{"compound": "Ag2HgGeTe4", "space_group": "No. 82", "system": "Al substitutional on Hg (Al_Hg), sublattice concentration 1/4", "method": "BEEF-vdW", "remark": "doubtful: it includes the strain energy of another functional's geometry", "substitution energy [eV]": -0.69}
{"compound": "InAl3AsSb3", "space_group": "Pm", "system": "Ga substituting for Al (next to 1 As and 3 Sb), 1 in 12", "method": "DD-PBE0+SOC", "computed width of the largest electronic gap close to EF [eV]": 0.484, "computed energy separation between the highest filled and lowest empty states [eV]": 0.484}
{"compound": "Fe2PtNi4(010) slab", "space_group": "No. 8", "system": "5.1 Å slab", "method": "r2SCAN meta-GGA", "specific surface energy [J/m^2]": 2.32}
{"compound": "breyite (CaSiO3)", "system": "In substitutional on Ca (In_Ca) (site 3 of 3), sublattice concentration 1/6", "method": "SOGGA", "computed width of the largest electronic gap close to EF [eV]": 2.352, "computed energy separation between the highest filled and lowest empty states [eV]": 0.105}
{"compound": "SrPdRhGe2", "space_group": "No. 129", "system": "neutral N in an interstitial position (N_i), 30-atom supercell, elemental reference states", "method": "PET-OMat-S (machine-learned potential)", "formation energy E_f [eV]": 1.02}
{"compound": "Mg2Au3Ag3", "space_group": "Immm", "system": "(100) surface, 9.6 Å film", "method": "DFT (PBEsol)", "specific surface energy [J/m^2]": 0.91}
{"compound": "InAl7N8", "space_group": "No. 8", "system": "neutral vacancy on the Al sublattice (V_Al) (site 4 of 5), 32-atom supercell, elemental reference states", "method": "HSE06 hybrid DFT", "remark": "doubtful: it includes the strain energy of another functional's geometry", "formation energy E_f [eV]": 9.51}
{"compound": "Ni2ZnAl2", "space_group": "P4/mbm", "system": "neutral Al-on-Ni antisite, 30-atom cell, from the pure elements", "method": "BLYP", "remark": "doubtful: it includes the strain energy of another functional's geometry", "formation energy E_f [eV]": 2.32}
{"compound": "ZrNiB4", "space_group": "Cmmm", "system": "(010) surface, 9.1 Å film", "method": "HSE06 hybrid DFT", "work function Φ [eV]": 4.39}
{"compound": "SrV3O7", "space_group": "Pmmn", "system": "Bi substituting for V (9-fold site), 1 in 12", "method": "DFT (PBEsol)", "total magnetic moment per cell [Bohr magnetons]": 10, "maximum local spin moment [Bohr magnetons]": 0.722}
{"compound": "scheelite-type CaMoO4(001) slab", "system": "11.3 Å slab", "method": "revTPSS", "ionisation energy [eV]": 7.37}
{"compound": "quartz-type GeO2(10-11) slab", "system": "6.9 Å slab", "method": "EV93", "electron affinity (EA) [eV]": 5.15}
{"compound": "Ag2CdSiS2Se2", "space_group": "No. 42", "method": "HSE06 hybrid DFT", "V/N [Å3/atom]": 24.2}
{"compound": "double perovskite MgLa2IrO6", "method": "r2SCAN meta-GGA", "min. internuclear distance [angstrom]": 1.999}
{"compound": "SrAl", "system": "(11-20) film, about 9 Å thick, with In for the outermost Al", "method": "BEEF-vdW", "density of states N(E) averaged over approximately EF ± 0.2 eV [states/eV per atom]": 1.093}
{"compound": "NaO3(010) slab", "space_group": "No. 44", "system": "13.5 Å slab", "method": "HSE06 hybrid DFT", "remark": "doubtful: it includes the strain energy of another functional's geometry", "specific surface energy [J/m^2]": 0.53}
{"compound": "CdMg2O3", "space_group": "No. 36", "method": "HSE06 hybrid DFT", "computed energy band gap [eV]": 2.74}
{"compound": "Mg2MnGaN4(110) slab", "space_group": "No. 31", "system": "8.5 Å slab", "method": "r2SCAN meta-GGA", "ionisation energy [eV]": 3.86}
{"compound": "TaMoS2Se2", "space_group": "No. 156", "system": "neutral Mo self-interstitial (Mo_i), supercell of 36 atoms", "method": "r²SCAN+rVV10", "remark": "doubtful: the cells may differ in a second way, such as a distortion that only some of them made, so their differences needn't come from the stated change", "density of states N(E) averaged over approximately EF ± 0.4 eV [states/eV per atom]": 0.402}
{"compound": "Y4AsSe3", "space_group": "No. 221", "system": "La substitutional on Y (La_Y) (next to 2 As and 4 Se), sublattice concentration 1/16", "method": "AM05+U+SOC", "density of states N(E) averaged over approximately EF ± 0.4 eV [states/eV per atom]": 0.443}
{"compound": "TiVO4", "space_group": "I41md", "method": "SevenNet-l3i5 (machine-learned potential)", "K0 [GPa]": 223}
{"compound": "Zr3NiCu2Al3", "space_group": "P31m", "system": "Fe substituting for Cu, 1 in 6", "method": "mBEEF", "density of states N(E) averaged over approximately EF ± 0.4 eV [states/eV per atom]": 0.597}
{"compound": "perovskite KUO3", "system": "Ti substitutional on U (Ti_U), sublattice concentration 1/7", "method": "DFT (PBEsol)", "remark": "doubtful", "substitution energy [eV]": 0.94}
{"compound": "Zn2Si2PAs3", "space_group": "No. 5", "system": "Te substitutional on P (Te_P), sublattice concentration 1/4", "method": "DFT (PBEsol)", "substitution energy [eV]": 1.50}
{"compound": "CuZnBi", "space_group": "No. 63", "system": "sheet, 2-layer", "method": "HSE03", "remark": "doubtful", "work function Φ [eV]": 4.04}
{"compound": "ZrTa5NiGe2", "space_group": "No. 38", "method": "OFR2", "density of states N(E) averaged over approximately EF ± 0.4 eV [states/eV per atom]": 0.468}
{"compound": "Cu2SnCl6", "space_group": "R-3", "system": "sheet, 2 layers", "method": "DFT-LDA", "electron affinity (EA) [eV]": 5.36}
{"compound": "ScGeTe", "system": "(100) film, thickness: approx. 10 Å, indexing: ordered cell, substitution: S for outermost Te", "method": "HSE06 hybrid DFT", "work function Φ [eV]": 4.16}
{"compound": "Ti5CN4", "space_group": "No. 139", "method": "DFT-LDA", "remark": "doubtful: it includes the strain energy of another functional's geometry", "formation enthalpy [eV/atom]": -2.13}
{"compound": "CsAuSe3", "space_group": "No. 15", "method": "r²SCAN+rVV10", "formation enthalpy [eV/atom]": -0.57}
{"compound": "UPb2TeO8", "space_group": "No. 14", "method": "r2SCAN meta-GGA", "V/N [Å3/atom]": 14.9, "experimental value": "volume 14.77 Å³/atom (296 K, diffraction)"}
{"compound": "HgPH3", "space_group": "P21/m", "method": "TASK", "median energy of optical excitations [eV]": 6.204}